Within LDA, BaZn2As2 (Pnma) (+1.5% uniaxial strain parallel to [100]) is found to have a V/N of 21.9 A^3/atom. In experiments on unstrained BaZn2As2 (Pnma), the volume is 23.19 Å³/atom (diffraction).
Within rev-vdW-DF2, SbTaSe4 (P-6m2) (biaxial ε∥ = -1%, (0001) plane) is found to have a V/N of 24.4 A^3/atom.